Simulation summary

compound & space group & case & functional & remark & result & observed \\
\hline
Al3As5In3P & P3m1 & - & r²SCAN & - & incompressibility 68 GPa & - \\
simple cubic Sb & - & - & GGA-PBE & - & incompressibility 54 GPa & Sb (R-3m): bulk modulus = 38.3 GPa (measurement temperature between 1 and 300 K) \\
CrOCl & - & sheet & BLYP & - & electron affinity (EA) 4.90 eV & - \\
titanium nickel silicide TiNiSi & F-43m & - & PW91 & - & harmonic mean of the directional hole effective masses 1.146 m₀ & - \\
titanium oxide TiO2 & P3121 & under biaxial strain of +3.6% in the (0001) plane, other dimensions fixed & GFN1-xTB (tight binding) & - & strain energy per atom 16.10 meV/atom; mean biaxial stress (tension positive) 4.010 GPa & - \\
silver carbide AgC12 & - & atomically thin sheet & DFT-LDA & - & DOS within ~0.2 eV of E_F 0.079 states/eV per atom & - \\
BeCdSi2P4 & I-4 & - & PET-OMat-S (machine-learned potential) & - & incompressibility 82 GPa & - \\
Pt3PdGe2Si2 & Pm & +0.8% uniaxial strain along [100] & r²SCAN & - & volume per atom 15.8 A^3/atom & - \\
V-Re compound V3Re & P4/mmm & at the lattice parameters of Mo3Re & r²SCAN & - & DOS within ~0.2 eV of E_F 1.307 states/eV per atom; average Fermi velocity 3.266 10⁵ m/s & - \\
magnesium cadmium nickel oxide MgCd2NiO4 & P3m1 & - & SevenNet-0 (machine-learned potential) & - & incompressibility 93 GPa & - \\
calcium chromium oxide CaCrO4 & I41/amd & (001) biaxial strain, ε = -1.5% & mBJ & doubtful & harmonic mean of the directional hole effective masses 5.438 m₀ & - \\
MgO4SiZn & I212121 & - & rigid-ion Morse (force field) & - & volume per atom 11.5 A^3/atom & - \\
NaFeAsO4 & Pnma & - & DFT-LDA & not the ground state; doubtful: it includes the strain energy of another functional's geometry & formation energy from the elements -1.53 eV per atom & - \\
scandium indium nitride Sc4InN5 & R-3m & under biaxial strain of +3% in the (0001) plane, other dimensions fixed & GGA-PBEsol & - & harmonic mean of the directional hole effective masses 0.586 m₀; strain energy per atom 30.86 meV/atom; mean biaxial stress (tension positive) 13.74 GPa & - \\
Cu & Fm-3m & - & GGA-PBEsol & - & DOS within ~0.2 eV of E_F 0.296 states/eV per atom; average Fermi velocity 10.98 10⁵ m/s; G_Hill 58.92 GPa; aggregate Young's modulus Y (VRH) 158.1 GPa; stiffness matrix element C11 206.1 GPa; stiffness matrix element C12 146.0 GPa & shear modulus = 45 GPa (291 K), Young's modulus = 117 GPa (bulk material), C11 = 168 GPa (fcc, single crystal, 298 K), C12 = 121 GPa (fcc, single crystal, 298 K) \\
HfWTi2C4 & C2/m & - & GGA-PBE & - & distance from tungsten to the closest atom in its first coordination shell 2.189 angstrom; longest center-to-vertex distance in the W coordination polyhedron 2.202 angstrom & - \\
CHfN2W2 & P3m1 & under 2 GPa pressure & GGA-PBEsol & - & DOS within ~0.4 eV of E_F 0.447 states/eV per atom & - \\
PbBaZr2O6 & P4/mmm & -1% uniaxial strain along [100] & GGA-PBE & - & strain energy per atom 1.172 meV/atom; uniaxial normal stress (compression negative) -2.574 GPa & - \\
Gd2O3 & P-3m1 & on the lattice of La2O3 & GGA-PBE & without LO-TO splitting & top zone-centre optical mode 404 cm-1 & unstrained Gd2O3 (Ia-3): highest zone-centre phonon = 569 cm⁻¹ (powder, Raman) \\
MoNbN2 & P-6m2 & - & PET-OMAD-S (machine-learned potential) & - & volume per atom 10.1 A^3/atom & - \\
Ge3Si5 & P-43m & - & GGA-PBEsol & - & volume per atom 21.1 A^3/atom & - \\
AsOsP & Pmn21 & under 2 GPa pressure & GGA-PBEsol & - & volume per atom 15.5 A^3/atom & - \\
Al-Cu compound AlCu & P4/mmm & - & GGA-PBEsol & - & minimum optical phonon frequency ω_min at the Γ point (imaginary modes negative) 227.1 cm-1 & - \\
lead cadmium iodide PbCdI4 & P4/mmm & - & DFT-LDA & - & volume per atom 36.4 A^3/atom & - \\